DFT-PBEsol gives tetragonal potassium chloropalladite (K2PdCl4) (P4/mmm, #123) a calculated electronic band gap of 1.50 eV. Measurements on it find an optical gap of 1.83 eV (single crystal, 8 K, optical absorption).
DFT-PBEsol gives low quartz (silicon(IV) oxide) ((0001) biaxial strain, ε∥ = +2.4%, ε⊥ = 0) a calculated electronic band gap of 5.58 eV. In experiments on unstrained SiO2 (quartz, P3121), the band gap is 9.0 eV (approximate).